Computed values

Ga6Se3TeS2, atomically thin sheet | GGA-PBEsol (remark: doubtful) | mean distance from S to its 3 nearest neighbours 2.360 Å
trigonal Cd6Te5S in P31m | GGA-PBEsol (remark: doubtful) | static permittivity 11.8
(110)-oriented diamond cubic elemental silicon surface, 9.6 Å film, hydrogen-capped | HSE06@PBE | ionization potential 5.06 eV
yuanjiangite (SnAu), (10-10) surface plane, 15.0 Å film | PBEsol+D3(BJ) | density of states within about 0.2 eV of the Fermi level 0.427 states/eV per atom
monoclinic Zn2Mg5O7 in C2/m, neutral V_O (next to 3 Mg and 3 Zn), 56-atom cell, from the pure elements | r2SCAN+D3(BJ)-ATM | defect formation energy 5.80 eV
B1 tantalum(IV) carbide | PET-OMAD-S (machine-learned potential) | volume 10.9 Å³ per atom [experiment: volume = 11.04 Å³/atom (diffraction)]
monoclinic PtSnS4 in P2/m, atomically thin sheet, 2 layers | rev-vdW-DF2 | cleavage energy 0.38 J/m²
W4Mo3N7 in P-6m2, Nb substituting for Mo (site 2 of 2), 11.1% Nb | r²SCAN | lattice constant a 2.867 Å | lattice constant c 20.16 Å | mean distance from the doped site to its 6 nearest neighbours 2.216 Å | change in volume per atom 0.303 %
PdNi3 in Pmmm, (110) surface, 8.3 Å film | GGA-PBEsol | work function 5.20 eV
monoclinic Ag4Mg2SiGeTe8 in C2 | GGA-PBEsol | energy of formation -0.22 eV per atom
triclinic silicon(IV) oxide (SiO2) in P1, B_Si (site 2 of 4), 1 in 8 | GGA-PBE | lattice constant a 4.875 Å | lattice constant b 6.811 Å | lattice constant c 7.090 Å | mean distance from the doped site to its 4 nearest neighbours 1.472 Å | change in volume per atom -7.667 %
trigonal Zn3Mg3S5Se in P3m1, P_S (site 4 of 5), 20% P | GGA-PBE | lattice constant a 3.938 Å | lattice constant c 19.99 Å | mean distance from the doped site to its 4 nearest neighbours 2.512 Å | change in volume per atom 0.915 %
orthorhombic plumbous iodide (PbI2) in Cmce | LDA | mean electron mass 0.30 electron masses
Bi5Pb3SbTe12, atomically thin sheet | GGA-PBE (remark: doubtful: it includes the strain energy of another functional's geometry) | energy of mixing from PbBi2Te4 and PbSb2Te4 as such sheets -0.191 meV/atom
rhombohedral Mg2AsBr in R3m | PET-MAD-S 1.6+D3(BJ) (machine-learned potential) | elastic constant C44 11.68 GPa
SrZnOS in Cmcm | MACE-MPA-0 (machine-learned potential) | bulk modulus 59 GPa
vacancy-ordered double perovskite rubidium hexachloropalladate(IV) in Fm-3m | GGA-PBEsol | volume 26.4 Å³ per atom [experiment: volume = 27.69 Å³/atom (diffraction)]
InCu2Sb in P-6m2, (11-20) surface, 12.6 Å film | GGA-PBE | work function 4.33 eV
(110)-oriented orthorhombic WTiGe2Si2 surface in F222, 4.1 Å film | GGA-PBEsol | surface energy 1.96 J/m²
monoclinic InBi2SbS6 in Cm | PET-OMat-S+D3(BJ) (machine-learned potential) (remark: doubtful: the cell and its end members may not have kept one structure) | energy of mixing from BiSbS3 and BiInS3 in the Cm structure -11.49 meV/atom
(001)-oriented orthorhombic CsCNO surface in Pnma, 11.2 Å film | HSE06@PBE | ionization potential 6.65 eV
trigonal Zn2CdS3 in P3m1 | GGA-PBE | lattice constant a 3.954 Å | lattice constant c 19.59 Å
(100)-oriented tetragonal LaSi2NbO8 surface in I-4m2, 6.9 Å film | GGA-PBEsol | surface energy 0.47 J/m²
monoclinic AlGaSb2 in Pm, neutral V_Ga (site 2 of 3), 24-atom cell, from the pure elements | PET-MAD-S 1.6+D3(BJ) (machine-learned potential) | defect formation energy 2.63 eV